DFT results

[DFT-r2SCAN] monoclinic CsHSO4 in P21/c, under biaxial strain of -1.5% in the (100) plane: computed smallest direct gap = 5.964 eV
[PBE+D2] trigonal Mo2Se3Te in P3m1: computed smallest direct gap = 1.111 eV; vs measured: Mo2Se3Te (alloy, P63/mmc): optical gap = 1.42 eV (1 layer, photoluminescence peak)
[HSE06@PBE] trigonal BaSr2O3 in P-3m1: computed smallest direct gap = 4.301 eV
[HSE06@PBE] 4H-ZnSe: computed smallest direct gap = 2.401 eV; vs measured: ZnSe (zincblende, F-43m): band gap = 2.7 eV (298 K)
[SCAN] cubic Ge3N4 in I-43d: computed smallest direct gap = 2.284 eV
[DFT-PBE] monoclinic InAl7N8 in Pm: computed smallest direct gap = 2.523 eV
[GW (G₀W₀@PBE)] galena (PbS) in Fm-3m: computed smallest direct gap = 0.597 eV; vs measured: smallest direct gap = 0.41 eV (rocksalt, 300 K)
[DFT-PBE] rhombohedral Y2CdP2Br2 in R3m: computed smallest direct gap = 0.524 eV
[HSE06@PBE] alpha-CdSO4 in Pmn21, under biaxial strain of +3% in the (100) plane: computed smallest direct gap = 4.960 eV
[PBE+D3(BJ)] monoclinic Ga3SeS2 in C2/m, under biaxial strain of -0.8% in the (010) plane: computed smallest direct gap = 1.203 eV
[PW91] tetragonal Na3NbO8 in I-42m, under biaxial strain of -1% in the (001) plane: computed smallest direct gap = 2.796 eV
[rev-vdW-DF2] orthorhombic InBN2 in Amm2: computed smallest direct gap = 0.467 eV